Simulation summary

With HSE06+D3, we obtain for hexagonal RbMg2InCl6 in P63/mmc, no. 194 a calculated min. direct gap of 5.00 eV, a D_calc of 3.08 g/cm³ and a decomposition energy (negative if stable) of 6 meV atom⁻¹.
With HSE06, we obtain for orthorhombic PtBr2 in Pnnm, no. 58 a calculated min. direct gap of 2.53 eV.
Experiment gives TaO2F (perovskite-type with empty A site, Pm-3m) a band gap of 4.1 eV (powder, diffuse reflectance). Calculations on trigonal TaO2F in P3121, no. 152 with HSE06 yield a calculated min. direct gap of 4.85 eV.
Calculations on tetragonal BaCa3TiN4 in I41/a, no. 88 with HSE06 yield a calculated min. direct gap of 2.87 eV.
With HSE06, we obtain for monoclinic Cu2Ga2Te3S in Cm, no. 8 a calculated min. direct gap of 1.20 eV.
With HSE06, we obtain for orthorhombic K2CuGaP2 in Pnma, no. 62 a calculated min. direct gap of 0.74 eV.
With HSE06, we obtain for monoclinic Rb2Cd3O4 in C2/c, no. 15 a calculated min. direct gap of 2.06 eV.
With r2SCAN, we obtain for cubic NbNiTl in F-43m, no. 216 a calculated min. direct gap of 0.32 eV.
With HSE06, we obtain for monoclinic Tl2Au2ThTe4 in C2/m, no. 12 a calculated min. direct gap of 0.83 eV.
Calculations on orthorhombic YSBr in Pmmn, no. 59 with HSE06 yield a calculated min. direct gap of 3.92 eV.
With HSE06, we obtain for rhombohedral In2Ta4O11 in R-3c, no. 167 a calculated min. direct gap of 2.11 eV and a D_calc of 8.77 g/cm³.
Calculations on orthorhombic Cs2GeI3Br in Cmc21, no. 36 with HSE06 yield a calculated min. direct gap of 1.83 eV.
Calculations on ScCuZnP2 in P3m1 with HSE06 yield a calculated min. direct gap of 1.10 eV.
With HSE06, we obtain for triclinic NaNbBr3Cl5 in P1, no. 1 a calculated min. direct gap of 2.37 eV.
Calculations on Ga(NH3)H3 in P21/m with HSE06+D3 yield a calculated min. direct gap of 6.01 eV, a D_calc of 1.81 g/cm³ and a decomposition energy (negative if stable) of 28 meV atom⁻¹.
Calculations on TaBO4 in I41/a with HSE06 yield a calculated min. direct gap of 4.91 eV.